Simulation summary

Compound  Symmetry  Functional  V/N [A^3/atom]  experiment
manganese(II) selenite  Pnma  r2SCAN+rVV10  12.1  volume 12.33 Å³/atom (diffraction)
MgMn2P2  I4/mmm  r2SCAN  13.5  -
V2O3F3  Pm  r2SCAN+U+rVV10  11.8  -
Ta3As2Te2  R-3m  r2SCAN+rVV10  21.2  -